DFT results

crystal  space group  system  functional  remark  result  lab value
tetragonal Pt3Fe(100)  I4/mmm  3.9 Å film  PBEsol  -  surface energy 2.31 J/m²  -
Zr2PdAl2  P4/mbm  -  r2SCAN  -  average volume per atom 18.4 Å^3/atom  -
tetragonal Mn2HfP2  I4/mmm  -  PBEsol+SOC  -  D(E) averaged from about 0.2 eV below to about 0.2 eV above E_F 0.691 states/eV per atom  -
cubic Ni4RhTa  F-43m  neutral vacancy on the Ta sublattice, 24-atom cell  MVS  -  D(E) averaged from about 0.4 eV below to about 0.4 eV above E_F 1.204 states/eV per atom; near-E_F spin polarization -59.28 %; total magnetization of the cell 9.161 Bohr magnetons; maximum site-projected spin moment 0.539 Bohr magnetons  -
rhombohedral Ga2PdRhSc4  R-3m  neutral Ga-on-Sc antisite defect (next to 4 Ga, 1 Pd and 3 Rh), 32-atom cell, from the pure elements  PBEsol  -  formation enthalpy 0.78 eV  -
tetragonal Ga5P4As  I-4m2  -  PBEsol  -  average volume per atom 20.6 Å^3/atom  -
monoclinic MoVTi6C6N2  Pm  -  GFN1-xTB (tight binding)  -  average volume per atom 9.3 Å^3/atom  -
orthorhombic CuAgF3(100)  Pnma  8.3 Å film  HISS  doubtful: the cells may differ in a second way, such as a distortion that only some of them made, so their differences needn't come from the stated change  computed bandgap 3.94 eV  -
CaNi2Ga2  I4/mmm  (100) surface, 6.1 Å film  HSE06  doubtful: it includes the strain energy of another functional's geometry  surface energy 1.10 J/m²  -
orthorhombic zinc orthovanadate  Cmce  -  optB88-vdW+U+SOC  -  computed largest E_g near the Fermi energy 3.268 eV; computed occupied-unoccupied gap 3.268 eV  band gap = 2.96 eV (powder, UV-vis absorption edge with integrating sphere)
monoclinic Al2Pt8Rh(001)  C2/m  5.9 Å film  WC  doubtful: it includes the strain energy of another functional's geometry  surface energy 2.14 J/m²  -
chalcopyrite CdSnP2  I-42d  N substituting for P, 1 in 16  HSE06  -  length of lattice vector a 5.888 angstrom; cell parameter along the c axis 11.41 angstrom; average distance from the dopant site to its 4 nearest neighbors 2.241 angstrom; ΔV/V (per-atom volumes) -3.041 %  -
Si3Ge2Sn  Pm  neutral Sn-on-Si antisite (site 3 of 6), 24-atom cell, from the pure elements  PET-OMAD-S (machine-learned potential)  -  formation enthalpy 0.25 eV  -
RbK2Ag3Sb2  R-3m  neutral K vacancy, 32-atom cell, from the pure elements  mBEEF  doubtful: it includes the strain energy of another functional's geometry  formation enthalpy 2.03 eV  -
full-Heusler SnNi2Ti  -  -  HISS  -  D(E) averaged from about 0.4 eV below to about 0.4 eV above E_F 0.355 states/eV per atom  -
rhombohedral Cd5S2Se3(11-20)  R3m  8.5 Å film  rev-vdW-DF2  -  ionisation energy 5.90 eV  -